First-principles data

Compound, Symmetry, Case, Functional, Result, expt.
zinc-blende GeSn(110) surface, -, 6.5-Å-thick slab passivated with hydrogen, PBE+D3(BJ), calculated E_g^dir 1.215 eV, -
Sc2InN3, Immm, "C substituting for N (site 1 of 2), 1 in 15", SevenNet-l3i5 (machine-learned potential), substitutional energy 2.42 eV, -
2H-SSeW, P6_3mc, "sheet, layer number N = 1", DFT-HSE06, calculated E_g^dir 2.307 eV, "SSeW (alloy, P63/mmc): optical gap 1.77 eV (1 layer, micro-photoluminescence peak)"
AlInN5Sc3(010) surface, Imm2, slab thickness = 4.5 Å, DFT-r2SCAN, electron affinity 2.47 eV, -